A sheet of SnHgS2 (R3m) (1 layer) was studied in HSEsol, where its calculated minimum vertical band gap equals 0.202 eV.
wurtzite LiCl was studied in WC, where its calculated minimum vertical band gap equals 5.766 eV. In experiments on LiCl (NaCl structure, Fm-3m), the band gap is 9.5 eV (approximate value).
Within PBEsol+D3(BJ), the (010) surface of SnSiO4 (Cmmm) (6.5 Å film) is found to have a calculated minimum vertical band gap of 1.547 eV.
TiO2-II was studied in DFT (LDA), where its calculated minimum vertical band gap equals 2.685 eV. Experimentally, TiO2 (anatase, I41/amd) has a smallest direct gap of 3.5 eV.
Within HSE06@PBE, the (010) facet of orthorhombic Ag2SO4 (Fddd) (5.7 Å thick) is found to have a calculated minimum vertical band gap of 3.228 eV.
rhombohedral ordered Mg0.5Zn0.5O (R-3m) was studied in HSE06@PBE, where its calculated minimum vertical band gap equals 4.845 eV. As measured, Mg0.5Zn0.5O (alloy, P63mc) has a band gap of 4.5 eV (film).
A nanosheet of monoclinic ordered Bi2S1.5Te1.5 (C2/m) (layer count 2) was studied in DFT (LDA), where its calculated minimum vertical band gap equals 0.562 eV. When bulk Bi2S1.5Te1.5 (alloy, R-3m) is measured, the band gap is 0.2 eV (ARPES at 10-80 K).
Within HSE06@PBE, the (11-20) facet of trigonal CdZn2S2Se (P3m1) (3.9 Å thick) is found to have a calculated minimum vertical band gap of 3.452 eV.
Within PBEsol+D3, a nanosheet of tetragonal LiO4I (I4_1/a) (1L) is found to have a calculated minimum vertical band gap of 2.509 eV.
The (11-20) surface of Li2AuAlAs2 (R3m) (6.4 Å film) was studied in DFT (PBEsol) (remark: doubtful: the gap is so narrow that the bands may be crossed or inverted), where its calculated minimum vertical band gap equals 0.318 eV.
Within HSE06@PBE, alpha-CsCl (Pm-3m) is found to have a calculated minimum vertical band gap of 6.649 eV. Experiment gives it a band gap of 8.3 eV.
A nanosheet of rhombohedral Bi2Te3 (R-3m) (1L) was studied in hybrid DFT (HSE06), where its calculated minimum vertical band gap equals 1.875 eV. Experiment gives bulk Bi2Te3 (R-3m) a smallest direct gap of 0.18 eV.
A (001) slab of SiO2 (approximately 9 Å thick, with Te on the outermost O sites) was studied in PBE+D3, where its calculated minimum vertical band gap equals 1.606 eV.
Within HSE06@PBE, a nanosheet of hexagonal GaS (P6_3mc) (1L) is found to have a calculated minimum vertical band gap of 3.660 eV. As measured, bulk GaS (hexagonal layered, P63/mmc) has a smallest direct gap of 3.1 eV.
orthorhombic ordered Ga0.5Al0.5As (Pmn2_1) was studied in HSE06@PBE, where its calculated minimum vertical band gap equals 1.959 eV.
rhombohedral BiSbBr6 (R3) was studied in PBE0@PBE, where its calculated minimum vertical band gap equals 3.791 eV.